Crystal  Symmetry  Functional  Volume [Å^3/atom]  experiment
Co3Ni  P63/mmc  r²SCAN  10.6  -
NdRhBr  R-3m  rev-vdW-DF2  27.6  -
Sn2Rb2O3  R-3m  r2SCAN+rVV10  22.6  volume 23.07 Å³/atom (diffraction)
MnSn(BO3)2  R-3  r2SCAN+U  10.1  volume 10.15 Å³/atom (diffraction)
Zn2SiTe4  I-4  r²SCAN  29.7  -
PtLa5Se4  I4/mmm  HSE  28.1  -
beta-PbO  -  rev-vdW-DF2  19.9  volume 19.08 Å³/atom (diffraction)
Ni2LaP2  I4/mmm  r²SCAN  15.4  volume 15.47 Å³/atom (diffraction)
Zr4YbSr23O32  Cmmm  r²SCAN  17.3  -
GdB2O4(OH)  P21/c  r²SCAN  8.7  -
AlLiTeSe  Pna21  HSE06+D3  24.9  -
β-tin Ge  -  r²SCAN  18.7  Ge (Fd-3m): volume 22.64 Å³/atom (298 K, diffraction)